{"compound": "WPtS4", "space_group": "P2/m, No. 10", "system": "P = 1 GPa", "method": "r2SCAN", "electronic DOS in a window of about ±0.2 eV centered on the Fermi energy [states/eV per atom]": 0.426}
{"compound": "gupeiite (Fe3Si)", "lab value": "ordered moment 1.2 μB (for Fe)", "method": "SCAN", "electronic DOS in a window of about ±0.2 eV centered on the Fermi energy [states/eV per atom]": 0.719, "mean magnitude of the group velocity on the Fermi surface [10⁵ m/s]": 4.017, "near-E_F spin polarization [%]": -35.83, "maximum atom-resolved spin moment [Bohr magnetons]": 2.550}
{"compound": "Hf2SnSiO8", "space_group": "I-4m2", "method": "HSE06@PBE", "calculated E_g (direct) [eV]": 5.130}
{"compound": "CoAg", "space_group": "P4/nmm, No. 129", "method": "MACE-MPA-0 (machine-learned potential)", "Hill-averaged shear modulus G_H [GPa]": 39.75, "E_Hill [GPa]": 106.3, "C11 [GPa]": 180.9, "C12 [GPa]": 56.70, "C13 [GPa]": 94.65, "C33 [GPa]": 127.1}
{"compound": "Li4GeCO6", "space_group": "C2, No. 5", "method": "PBEsol", "calculated E_g (direct) [eV]": 4.328}
{"compound": "In3Al2As5", "space_group": "R3m", "system": "+2% biaxial strain in the (0001) plane, other dimensions held", "method": "r2SCAN", "average nearest-neighbor distance [Å]": 2.566, "shortest bond length from As to its first coordination sphere [Å]": 2.463, "first-shell As bond distance (max.) [Å]": 2.672}
{"compound": "Sn2BiTaO6", "space_group": "Pmm2, No. 25", "method": "MACE-MPA-0 (machine-learned potential)", "remark": "doubtful: it includes the strain energy of another functional's geometry", "heat of formation [eV atom⁻¹]": -1.84}
{"compound": "Al4As3Sb", "space_group": "R3m", "system": "+1% biaxial strain in the (0001) plane", "method": "GFN1-xTB (tight binding)", "cell volume per atom [A^3/atom]": 22.8}